YSbV$_2$O$_8$ (I-4m2) by DD-r2SCANH+SOC -> calculated band-gap energy 3.8 eV
ordered In$_{0.5}$Ga$_{1.5}$O$_3$ (R-3) by HSE06+BSE -> n$_{BSE}$(589 nm) 2.071
LiScC (F-43m) by PBEsol -> bulk elastic modulus 112 GPa
Fe$_2$Ga$_2$S$_5$ (P-3m1), +1.2% axial strain in the [11-20] direction by r2SCAN (remark: not the ground state; doubtful: the run may have ended in a false, metastable or unconverged electronic or spin state) -> calculated band-gap energy 0.0 eV
MgTlAsCl$_6$ (P312) by LDA -> atomic volume 27 Å^3/atom
BaZn$_3$O$_4$ (Cmmm) by N12 -> m$_e$* 0.33 m0
Fe3Al (Fm-3m), +2% biaxial strain in the (001) plane, other dimensions held by r2SCAN -> calculated band-gap energy 0.0 eV [experiment: unstrained Fe3Al (Fm-3m): band gap = 0 eV (metallic, no gap)]
Mn$_2$InSbO$_6$ (R3) by PBEsol (remark: not the ground state) -> near-Fermi-level density of states (DOS, window half-width ≈ 0.2 eV) 0.265 states/eV per atom, spin polarization near E$_F$ 90.99 %, highest spin magnetic moment among all atomic sites 4.181 μ_B [experiment: Mn2InSbO6 (alloy, R3): ordered moment = 3.2 μB (for Mn, 2 K, neutron powder diffraction)]
AgGaSeTe (I2$_1$2$_1$2$_1$) by LDA -> atomic volume 26 Å^3/atom
HgInPSe (R3m) by PET-OMat-S (machine-learned potential) -> atomic volume 28 Å^3/atom
Al$_2$B$_6$N$_5$P$_3$ (P3m1) by r2SCAN -> cell length a 2.954 Å, unit cell dimension c 19.72 Å, theoretical density 3.140 g/cm^3, average nearest-neighbor distance ⟨d$_{NN}$⟩ 1.708 Å
CdHg$_2$ZnTe$_4$ (Cm) by Stillinger-Weber (force field) -> atomic volume 32 Å^3/atom
V$_2$ZnCu (P4mm) by PBEsol -> atomic volume 13 Å^3/atom
ordered ScTe$_{0.5}$S$_{0.5}$ (P6$_3$/mmc), in the Y$_2$TeS lattice by HSE06 -> calculated band-gap energy 0.0 eV
NaPS2 (R3m) by PBEsol (remark: without LO-TO splitting) -> highest Γ-point phonon frequency 383 cm^-1
PtGaGe (F-43m) by PET-OMAD-S (machine-learned potential) -> polycrystalline longitudinal elastic wave velocity v$_l$ 3.642 km s⁻¹, aggregate shear-wave velocity V$_S$ 1.287 km s⁻¹, θ$_D$ from elastic constants 167.6 K
BaSr$_3$Ge$_2$Se$_8$ (Pm) by r2SCAN -> theoretical density 4.734 g/cm^3, average nearest-neighbor distance ⟨d$_{NN}$⟩ 2.585 Å, cell length a 7.081 Å, unit-cell edge length b 7.067 Å, unit cell dimension c 8.684 Å, β angle of the conventional unit cell 108.2 °
HfZrCoNi (Amm2), ε$_{biax}$ = -1% in the (001) plane by r2SCAN+rVV10 -> calculated band-gap energy 0.0 eV
BaCdPb (P6$_3$/mmc) by r2SCAN+SOC -> formation energy from the elements -0.6 eV atom⁻¹
Sn$_4$PbSe$_5$ (I4/m), external pressure of 8 GPa by MACE-MPA-0 (machine-learned potential) -> lowest zone-center optical phonon frequency (negative if imaginary) 33.74 cm^-1
Fe$_5$Al$_2$ (R-3m) by HSE06 (remark: doubtful) -> formation energy from the elements -0.2 eV atom⁻¹
ScCuSnS$_3$ (P2$_1$/m) by r2SCAN -> formation energy from the elements -1.1 eV atom⁻¹
Ti4NbCo (P4/mmm) by r2SCAN -> atomic volume 16 Å^3/atom
MnNi (Cmmm) by PBEsol (remark: doubtful) -> near-Fermi-level density of states (DOS, window half-width ≈ 0.2 eV) 0.760 states/eV per atom, spin polarization near E$_F$ 16.44 %, highest spin magnetic moment among all atomic sites 2.913 μ_B